ScAuF₄ in R3̄m
functional: PBE
conduction-band effective mass: 0.70 m₀

perovskite BaZrS3 in Pnma
functional: PBEsol
remark: doubtful
static dielectric constant κ: 27.4
observed: static permittivity 80 (distorted perovskite (GdFeO3 type), single crystal, impedance spectroscopy)

SrAl₂ZrO₆ in P4/mmm
functional: SevenNet-l3i5 (machine-learned potential)
elastic stiffness c44: 122.6 GPa

ordered Al₁.₅Ga₀.₅O₃ in R3
functional: LDA
volume: 8.6 Å3/atom

ordered Zr₀.₅Hf₀.₅O₂ in Pmc2₁
functional: PBEsol
volume: 20.8 Å3/atom

iron in I4/mmm
functional: MACE-MPA-0 (machine-learned potential)
remark: doubtful
volume: 10.3 Å3/atom
observed: Fe (Im-3m): volume 11.84 Å³/atom (diffraction)

NiCu₅Al₂ in R3̄m, under biaxial strain of -3% in the (112̄0) plane
functional: MACE-MPA-0 (machine-learned potential)
volume: 11.8 Å3/atom

Sr₃Si₂P₄ in C2/c
functional: LDA
calculated bandgap energy: 0.88 eV

LiBGeO₄ in I4̄, under biaxial strain of +2.4% in the (001) plane
functional: PBEsol
volume: 10.3 Å3/atom
observed: unstrained LiBGeO4 (I-4): volume 9.99 Å³/atom (diffraction)

Gd₂SeCl₄ in C2/c
functional: PBE+U
heat of formation: -2.58 eV atom⁻¹

Ge₃Si₃C in Cm
functional: AM05
density of states within about 0.4 eV of the Fermi energy: 0.074 states/eV per atom

ordered GaSe₀.₇₅S₀.₂₅ in P3m1
functional: PBEsol+D3
calculated direct gap E_g,dir: 0.873 eV